Compound; Space group; Method; Remark; Result; observed
Sr2YNbO6 (strontium yttrium niobate); No. 14; HSE06; -; calculated minimum direct band gap 4.92 eV; band gap = 3.9 eV (powder, diffuse reflectance)
MgCdTeS; P3m1; HSE06; -; calculated minimum direct band gap 1.67 eV; -
CsNdNb2O7; No. 26; HSEsol; 4f levels left out; calculated minimum direct band gap 4.11 eV; -
CaCdO2; No. 166; HSE06; -; "calculated minimum direct band gap 3.92 eV; ρ 5.75 g/cc; formation energy with respect to competing phases 2 meV/atom"; Cd0.5Ca0.5O (alloy, Fm-3m): optical gap = 2.83 eV
wolframite-type magnesium molybdate; -; HSE06; -; "calculated minimum direct band gap 3.94 eV; calculated band gap with SOC 3.94 eV"; MgMoO4 (C2/m): band gap = 4.97 eV (single crystal, optical absorption edge)
MgZn3Se4; I-42m; HSEsol; -; "calculated minimum direct band gap 2.62 eV; calculated band gap with SOC 2.48 eV; ρ 4.80 g/cc; formation energy with respect to competing phases 17 meV/atom"; -
Rb3ThF7; Cm; HSE06; -; calculated minimum direct band gap 8.03 eV; -
CuAu-ordered Ga2SbAs; P-4m2; HSE06; -; "calculated minimum direct band gap 0.66 eV; calculated band gap with SOC 0.46 eV"; GaAs0.5Sb0.5 (alloy, F-43m): band gap = 0.81 eV
Cs3LaSb2O6; No. 164; HSE06; -; calculated minimum direct band gap 4.04 eV; -
Ag2BeGeO4; Pc; HSE06; -; calculated minimum direct band gap 2.48 eV; -
BaZrSi3O9; P-6c2; HSE06; -; "calculated minimum direct band gap 6.58 eV; calculated band gap with SOC 6.52 eV"; -
Mg3HgS4; P-43m; HSE06; -; "calculated minimum direct band gap 2.99 eV; calculated band gap with SOC 2.96 eV; ρ 3.56 g/cc; formation energy with respect to competing phases 17 meV/atom"; -
ZrGe2O6; No. 162; HSE06; -; "calculated minimum direct band gap 5.54 eV; calculated band gap with SOC 5.36 eV; ρ 5.90 g/cc; formation energy with respect to competing phases 30 meV/atom"; -
Zn2TaN3; No. 157; HSE06; -; "calculated minimum direct band gap 2.89 eV; ρ 7.61 g/cc"; -
CdZnSi2P4; No. 82; r2SCAN; -; calculated minimum direct band gap 1.72 eV; -
SrErAl3SiO3N4; No. 186; r2SCANh; 4f levels left out; "calculated minimum direct band gap 3.65 eV; calculated band gap with SOC 3.65 eV"; -
MnGa2Se4 (manganese gallium selenide); No. 82; HSE06; -; "calculated minimum direct band gap 2.70 eV; calculated band gap with SOC 2.65 eV"; band gap = 2.67 eV (defective chalcopyrite, single crystal, 0 K, temperature-dependent optical absorption)
alpha-magnesium orthosilicate; -; r2SCANh; -; "calculated minimum direct band gap 6.62 eV; ρ 3.25 g/cc; formation energy with respect to competing phases -27 meV/atom"; band gap = 8.7 eV (forsterite, 300 K, normal-incidence specular reflectance), density = 3.214 g/cm³ (forsterite, 298 K)
alpha-germanium monotelluride; -; HSE06; -; "calculated minimum direct band gap 0.96 eV; calculated band gap with SOC 0.63 eV"; band gap = 0.6 eV (distorted rock salt)
MnAsO4 (manganese(III) arsenate); No. 14; HSE06; -; "calculated minimum direct band gap 3.11 eV; calculated band gap with SOC 3.11 eV"; -
Ag2MgSnSe2S2; No. 5; HSE06; -; calculated minimum direct band gap 1.64 eV; -
Al2SbP; No. 115; HSEsol; -; "calculated minimum direct band gap 1.17 eV; calculated band gap with SOC 0.97 eV; ρ 3.55 g/cc; formation energy with respect to competing phases 73 meV/atom"; -
chalcopyrite NaPN2; I-42d; HSE06; -; calculated minimum direct band gap 6.34 eV; -
La2Si3O9; No. 176; HSE06; -; calculated minimum direct band gap 6.32 eV; -